Simulation summary

compound  space group  case  method  remark  atomic volume [Å³/atom]  expt.
BaO2Zn  Cmcm  -  AM05  -  15.3  BaO2Zn (P3121): volume 16.84 Å³/atom (diffraction)
Al3GaO4  P1  +2.4% uniaxial strain along [001]  PET-MAD-S 1.6 (machine-learned potential)  -  14.9  -
ordered Nb0.125Ta0.875  P4/mmm  -  PET-OMat-S (machine-learned potential)  -  18.3  -
RuB2-type B2Os  -  +2% biaxial strain in the (001) plane  TPSS  -  9.4  unstrained B2Os (Pmmn): volume 9.14 Å³/atom (diffraction)
InSn  Pm-3m  -  r2SCAN+rVV10  -  26.5  -
antiperovskite Cu3NPd  -  -  DFT-LDA  -  10.8  -
Zn5S3SeTe  R3m  -  DFT-LDA  -  20.9  -
Sc4NiIr3  I4/mmm  -  r²SCAN  -  16.4  -
MgPb2SnTe4  R3m  +2% biaxial strain in the (11-20) plane  r²SCAN  -  32.9  -
TiAuAl  F-43m  -  r²SCAN  -  18.6  -
As2Ba3Br3PSr3  Cm  +3.6% biaxial strain in the (010) plane  r²SCAN  -  37.4  -
B4 MgSe  -  -  r2SCAN+rVV10  -  26.0  -
Ba2O9V3  P21  -  r²SCAN  -  14.9  volume 14.70 Å³/atom (diffraction)
AgAsSc2Se2  I-4m2  -  DFT-LDA  -  26.0  -
ordered K0.5Li0.5CuBr2  I222  -  SCAN  -  27.2  -
Al2GaP3  P3m1  -1.6% uniaxial strain along [0001]  GFN1-xTB (tight binding)  -  21.6  -
wurtzite MnO  -  -  SCAN+rVV10  not the ground state  13.4  volume 13.26 Å³/atom (diffraction)
Mo2PtS8W  P-6m2  -  r2SCAN+D3(BJ)  -  18.3  -
AgBaBiSr  F-43m  +1.5% biaxial strain in the (111) plane  PET-OMAD-S (machine-learned potential)  -  34.1  -
NbMoRhAl  P4mm  -  OFR2  -  15.2  -
HfS3Se3Zr2  P1  -  HSE06+D3  -  24.5  -
Cu2GeMnS2Te2  Fmm2  -  SevenNet-l3i5 (machine-learned potential)  -  23.4  -
tetragonal HfO2  -  at 5 GPa  vdW-DF3-opt1  -  10.7  HfO2 (P21/c) at ambient pressure: volume 11.53 Å³/atom (diffraction)
AlB3GaN5  R3m  -0.75% biaxial strain in the (0001) plane  HSE  -  7.7  -
AgSi3Sr  I4mm  -1.2% biaxial strain in the (110) plane  PBEsol+D3(BJ)  -  18.3  -
ordered Mg0.5Cd0.5S0.5Se0.5  R3m  -  PET-MAD-S 1.6 (machine-learned potential)  -  25.7  -
ordered Zn0.5Hg0.5S  I-42d  -  r²SCAN  -  22.5  -
Ca2O4Zr  Pbam  -  SevenNet-l3i5 (machine-learned potential)  -  13.7  -
CCaN2  P63/mmc  -  PET-MAD-S 1.6 (machine-learned potential)  -  14.6  CCaN2 (R-3m): volume 14.54 Å³/atom (diffraction)
Au2NiSr  R3m  -  DFT-LDA  -  21.2  -
CSi7Sn2  R3m  +1.5% biaxial strain in the (0001) plane  GGA-PBEsol  -  20.9  -
Zr2AgIn  P4/mmm  -  HSE  -  20.8  -